- NaHTe (P4/nmm): BEEF-vdW (remark: doubtful: it relaxed to a cell whose proportions differ from the given one's by over 8%; without LO-TO splitting) maximum zone-center phonon frequency (no LO-TO splitting) 2053 cm^-1
- W3Pt2Ni (P4/mmm): PBEsol incompressibility 313 GPa
- AlGa2In4As7 (C2), (001)-plane biaxial strain: +0.8%: PBEsol strain energy E_s 0.965 meV/atom, average in-plane stress (tensile positive) 0.830 GPa
- Ga2Al4AsSb5 (Pmm2): PBEsol incompressibility 55 GPa
- In3Rh (P4_2/mnm), P = 4 GPa: r2SCAN lattice parameter a 6.964 Å, c lattice constant 7.044 Å, density 8.699 g/cm3, average distance from each atom to its closest neighbor 2.631 Å, minimum distance from In to its nearest neighbors 2.629 Å, longest In–X distance (X = first-shell neighbor) 2.739 Å; vs experiment: In3Rh (P42/mnm) at ambient pressure: a = 6.983, c = 7.111 Å (single crystal, single-crystal XRD)
- Ti2TaSe6 (C2/m): optB88-vdW density of states within about 0.2 eV of the Fermi energy 0.441 states/eV per atom
- SnLa2I2 (R-3m): rVV10 (remark: doubtful: the gap is so narrow that the bands may be inverted) conduction-band effective mass 0.31 m_e
- Nb3CrC3 (R3m): MS-PBEl density of states within about 0.2 eV of the Fermi energy 0.286 states/eV per atom
- Au2BeF4 (I-42m): PBEsol V/N 14.4 Å3/atom
- Al6Cu3Co (P3m1): PBEsol formation energy -0.32 eV atom⁻¹
- In2Cu2Au (I4mm): PBEsol formation energy 0.02 eV atom⁻¹
- In3CuZr4 (P4/mmm): r2SCAN formation energy -0.35 eV atom⁻¹
- AlGa2In4P7 (R3m): WC (remark: doubtful: it includes the strain energy of another functional's geometry) formation energy -0.28 eV atom⁻¹
- Pb2Rh3Ba (P6/mmm), in the BaRh3Sn2 lattice: r²SCAN-L density of states within about 0.2 eV of the Fermi energy 0.357 states/eV per atom
- Hf2VIn (P4/mmm), +1% biaxial strain in the (001) plane, other dimensions held: MACE-MPA-0 (machine-learned potential) strain energy E_s 3.026 meV/atom, average in-plane stress (tensile positive) 2.388 GPa
- Pt5Fe (C2/m): MS-PBEl density of states within about 0.2 eV of the Fermi energy 0.947 states/eV per atom, spin polarization near the Fermi level -4.25 %, maximum atom-resolved spin moment 3.356 Bohr magnetons
- Sc4GaN5 (R-3m): PBEsol V/N 10.8 Å3/atom
- AgTi (Fd-3m): AM05 (remark: doubtful: it includes the strain energy of another functional's geometry) energy per atom referenced to the R-3m atomic arrangement 124.7 meV/atom
- NbIr2Co (P4/mmm): HSE06 density of states within about 0.2 eV of the Fermi energy 0.283 states/eV per atom, mean Fermi velocity ⟨v_F⟩ 6.425 10⁵ m/s
- Zn2Au2Sr (P4/nmm): HSE06 density of states within about 0.2 eV of the Fermi energy 0.395 states/eV per atom
- Bi2SrO6 (P-31m), +2% axial strain in the [11-20] direction: evGW0@PBEsol calculated direct gap E_g,dir 2.916 eV, median photon energy of the optical transitions 8.784 eV
- LaMoO4 (I41/amd), on the lattice of GdMoO4: PBEsol density of states within about 0.4 eV of the Fermi energy 0.492 states/eV per atom, spin polarization near the Fermi level 51.58 %, maximum atom-resolved spin moment 0.343 Bohr magnetons
- Cu3Pt (Pm-3m), (110)-plane biaxial strain: -1%: EAM (force field) V/N 11.7 Å3/atom
- ZrSSe (P63mc), on the lattice of SnSSe: rev-vdW-DF2 incompressibility 34 GPa